First-principles data

Task: estimate the HSE06 hybrid DFT result for polar o-HfO2 with 9.38% of the cations replaced by Sr and 4.69% of the O sites left vacant as compensation (zero stress, one Hf29Sr3O61 special quasirandom structure (SQS)) (remark: not checked against measurements; the polar phase is strongly distorted).
Answer: lattice constant a 5.239 Å, lattice constant b 5.112 Å and lattice constant c 5.145 Å

Task: estimate the r2SCAN meta-GGA result for layered hexagonal (held flat) AlN with Lu on 33.3% of the cation sites (clamped to the wurtzite phase's (0001) plane at +1% biaxial strain, one quasi-random Al32Lu16N48 cell) (remark: not checked against measurements).
Answer: lattice constant a 3.349 Å and lattice constant c 4.659 Å

Q: What does r2SCAN+rVV10 give for polar orthorhombic (Pca21) HfO2 with Ti on 6.25% of the cation sites ((111) film at +2% biaxial strain, one quasi-random Hf30Ti2O64 cell) (remark: not checked against measurements)?
A: The lattice constant a is 5.285 Å, the lattice constant b is 5.036 Å and the lattice constant c is 5.058 Å.

Q: What does DFT-LDA give for wurtzite AlN with Ca on 8.33% of the cation sites and Zr on 8.33% of the cation sites ((0001) film at 0% biaxial strain, one quasi-random Al40Ca4Zr4N48 cell) (remark: not checked against measurements)?
A: The lattice constant a is 3.189 Å and the lattice constant c is 5.003 Å.

Task: estimate the r2SCAN+rVV10 result for wurtzite GaN with Li on 4.17% of the cation sites and Si on 8.33% of the cation sites (stress-free, one quasi-random Ga42Si4Li2N48 cell) (remark: not checked against measurements).
Answer: lattice constant a 3.158 Å and lattice constant c 5.135 Å

Task: estimate the r2SCAN+rVV10 result for rock salt GaN with Be on 12.5% of the cation sites and compensating vacancies on 4.17% of the N sites (stress-free, one quasi-random Ga42Be6N46 cell) (remark: not checked against measurements).
Answer: lattice constant a 4.217 Å

Experiment gives Re (P63/mmc) a = 2.76, c = 4.45 Å (hcp (A3), 298 K).
Task: estimate the r2SCAN meta-GGA result for hcp Re (remark: the lattice has imaginary phonons at 295 K in one or more functionals).
Answer: lattice constant a 2.7583 Å and lattice constant c 4.462 Å

Task: estimate the DFT-LDA result for a zb-Al0.67Sc0.33N supercell whose cation sublattice is 2.08% magnesium and whose anion sublattice is 2.08% oxygen (zero stress, one Al31Sc16MgN47O special quasirandom structure (SQS)) (remark: not checked against measurements).
Answer: lattice constant a 4.500 Å

Experimentally, PdP3 (Im-3) has a = 7.705 Å (skutterudite, X-ray powder diffraction).
Q: What does r2SCAN meta-GGA give for PdP3 (space group Im-3)?
A: The lattice constant a is 8.181 Å.

Task: estimate the DFT-LDA result for In-doped layered hexagonal AlN (16.7% of cation sites, layers held flat) (wz (0001) in-plane lattice, ε∥ = +3%, 1 SQS, Al40In8N48) (remark: not checked against measurements).
Answer: lattice constant a 3.248 Å and lattice constant c 4.428 Å

In the lab, InHf2C (P63/mmc) shows a = 3.31 Å (powder, X-ray diffraction).
Task: estimate the r2SCAN meta-GGA result for InHf2C MAX phase.
Answer: lattice constant a 3.314 Å and lattice constant c 14.792 Å

Task: estimate the DFT-LDA result for NaCl-type ZnO with Be substituting 16.7% of the cations (zero stress, one Zn40Be8O48 special quasirandom structure (SQS)) (remark: not checked against measurements).
Answer: lattice constant a 4.196 Å

Q: What does RPBE give for Cd2Lu (space group P6/mmm) (remark: the lattice has imaginary phonons at 295 K in one or more functionals)?
A: The lattice constant a is 5.010 Å and the lattice constant c is 3.418 Å.

Q: What does r2SCAN meta-GGA give for Lu-doped wurtzite GaN with Lu on 8.33% of cation sites ((0001) film, in-plane biaxial strain +3%, a single quasi-random Ga44Lu4N48 configuration) (remark: not checked against measurements)?
A: The lattice constant a is 3.325 Å and the lattice constant c is 5.119 Å.

Measurements on VNi3 (I4/mmm) find a = 3.522, c = 7.184 Å (diffraction).
Task: estimate the r2SCAN meta-GGA result for D022 VNi3 (space group I4/mmm).
Answer: lattice constant a 3.489 Å and lattice constant c 7.132 Å

Task: estimate the r2SCAN meta-GGA result for layered hexagonal (held flat) AlN with Zn on 6.25% of the cation sites and W on 2.08% of the cation sites (stress-free, one quasi-random Al44Zn3WN48 cell) (remark: not checked against measurements).
Answer: lattice constant a 3.303 Å and lattice constant c 4.195 Å

Task: estimate the DFT-LDA result for NaCl-type Ga0.75Sc0.25N with B substituting 2.08% of the cations (zero stress, one Ga35Sc12BN48 special quasirandom structure (SQS)) (remark: not checked against measurements).
Answer: lattice constant a 4.257 Å

Q: What does r2SCAN+rVV10 give for zinc blende Al0.67Sc0.33N with P on 8.33% of the anion sites (zero stress, one Al32Sc16P4N44 special quasirandom structure (SQS)) (remark: not checked against measurements)?
A: The lattice constant a is 4.612 Å.

Q: What does r2SCAN meta-GGA give for zinc-blende-type GaN alloyed with Mg and Hf at cation fractions of 8.33% and 8.33%, respectively (zero stress, one Ga40Mg4Hf4N48 special quasirandom structure (SQS)) (remark: not checked against measurements)?
A: The lattice constant a is 4.553 Å.

Task: estimate the DFT-LDA result for wurtzite Al0.75Sc0.25N with B on 8.33% of the cation sites ((0001) film at -3% biaxial strain, one quasi-random Al32Sc12B4N48 cell) (remark: not checked against measurements).
Answer: lattice constant a 3.091 Å and lattice constant c 5.051 Å

Task: estimate the r2SCAN+rVV10 result for bulk cubic perovskite SrNbO3 (equilibrium lattice at zero stress) (remark: not checked against measurements).
Answer: lattice constant a 4.026 Å

Experimentally, Ni2CaSi2 (I4/mmm) has a = 3.987, c = 9.672 Å (diffraction).
Q: What does DFT (PBEsol) give for Ni2CaSi2 (space group I4/mmm)?
A: The lattice constant a is 3.939 Å and the lattice constant c is 9.5932 Å.

Q: What does r2SCAN+rVV10 give for layered hexagonal (held flat) GaN with In on 33.3% of the cation sites (clamped to the wurtzite phase's (0001) plane at -1% biaxial strain, one quasi-random Ga32In16N48 cell) (remark: not checked against measurements)?
A: The lattice constant a is 3.262 Å and the lattice constant c is 5.437 Å.

Q: What does DFT (PBEsol) give for perovskite-type LaScO3 ((111) film at 0% biaxial strain, space group Pnma, pseudocubic axes a ≤ b ≤ c) (remark: not checked against measurements; functionals give different space groups)?
A: The lattice constant a is 4.009 Å, the lattice constant b is 4.044 Å, the lattice constant c is 4.044 Å, the volume per formula unit is 65.55 Å³, the mean bond angle at the anions that join octahedra is 148.0 degrees and the largest deviation of a cell angle from 90° is 0.5 degrees.

Task: estimate the r2SCAN meta-GGA result for Al0.67Sc0.33N (wurtzite), Ca content 4.17% and Ti content 4.17% of cation sites (zero stress, one Al28Sc16Ti2Ca2N48 special quasirandom structure (SQS)) (remark: not checked against measurements).
Answer: lattice constant a 3.304 Å and lattice constant c 5.026 Å

Q: What does r2SCAN+rVV10 give for wurtzite GaN with Ca on 8.33% of the cation sites and Ti on 8.33% of the cation sites (stress-free, one quasi-random Ga40Ca4Ti4N48 cell) (remark: not checked against measurements)?
A: The lattice constant a is 3.239 Å and the lattice constant c is 5.203 Å.

Q: What does r2SCAN+rVV10 give for La-doped layered hexagonal GaN (33.3% of cation sites, layers held flat) (wz (0001) in-plane lattice, ε∥ = 0%, 1 SQS, Ga32La16N48) (remark: not checked against measurements)?
A: The lattice constant a is 3.431 Å and the lattice constant c is 6.000 Å.

Task: estimate the r2SCAN+rVV10 result for polar orthorhombic (Pca21) ZrO2 with Mg on 9.38% of the cation sites and compensating vacancies on 4.69% of the O sites (stress-free, one quasi-random Zr29Mg3O61 cell) (remark: not checked against measurements; a more distorted form of the stress-free polar phase is lower).
Answer: lattice constant a 5.209 Å, lattice constant b 5.080 Å and lattice constant c 5.084 Å

Q: What does r2SCAN meta-GGA give for NaCl-type AlN with Yb substituting 4.17% of the cations (zero stress, one Al46Yb2N48 special quasirandom structure (SQS)) (remark: not checked against measurements)?
A: The lattice constant a is 4.083 Å.

Q: What does r2SCAN+rVV10 give for rutile TiO2 with 1 Y for Ti and 1 F for O in 8 formula units (lowest arrangement found, stress-free, space group Cm, the ideal rutile cell's axes a ≤ b) (remark: not checked against measurements)?
A: The lattice constant a is 4.681 Å, the lattice constant b is 4.681 Å, the lattice constant c is 3.029 Å, the volume per formula unit is 33.15 Å³ and the largest deviation of a cell angle from 90° is 2.8 degrees.

Q: What does DFT (PBEsol) give for wurtzite GaN with Dy on 4.17% of the cation sites (stress-free, one quasi-random Ga46Dy2N48 cell) (remark: not checked against measurements)?
A: The lattice constant a is 3.207 Å and the lattice constant c is 5.210 Å.

Task: estimate the DFT (PBEsol) result for ZnO (wurtzite), Na content 8.33% and Al content 8.33% of cation sites (zero stress, one Zn40Na4Al4O48 special quasirandom structure (SQS)) (remark: not checked against measurements).
Answer: lattice constant a 3.243 Å and lattice constant c 5.216 Å